Compound	Symmetry	System	Theory	Remark	Top optical phonon [cm-1]	measured
WS3	Pm-3m	-2.4% biaxial strain in the (111) plane	optB88-vdW	without LO-TO splitting	396	-
MgNa₂Sn	P6₃/mmc, no. 194	-1.5% biaxial strain in the (0001) plane	PET-OMat-S (machine-learned potential)	without LO-TO splitting	242	-
AgBiCuPd	F-43m, no. 216	-	PET-MAD-S 1.6 (machine-learned potential)	without LO-TO splitting	116	-
ordered Sn₀.₂₅Si₀.₇₅	R3m, no. 160	-	CHGNet 0.3.0 (machine-learned potential)	without LO-TO splitting	320	-
RhO2	-	sheet, +2% biaxial strain in its plane	PET-OMat-S (machine-learned potential)	without LO-TO splitting	496	-
wurtzite GaAs	P63mc	+1.5% biaxial strain in the (0001) plane	MACE-MPA-0 (machine-learned potential)	without LO-TO splitting	236	GaAs (P63mc): highest zone-centre phonon = 267 cm⁻¹ (nanostructure, Raman scattering at room temperature)
HfV3N4	R-3m	-	GFN1-xTB (tight binding)	doubtful: it relaxed to a cell whose proportions differ from the given one's by over 8%; without LO-TO splitting	477	-
As₃B₅N₂	Imm2, no. 44	-	GFN1-xTB (tight binding)	without LO-TO splitting	883	-